* WC-type TaC, (11-20) surface, film 10.6 angstroms in thickness: RPBE work function Φ 3.96 eV; vs observed: TaC (Fm-3m): work function 4.38 eV
* TaWN2 (P-6m2), (11-20) surface, 4.3 Å film: PBEsol work function Φ 4.12 eV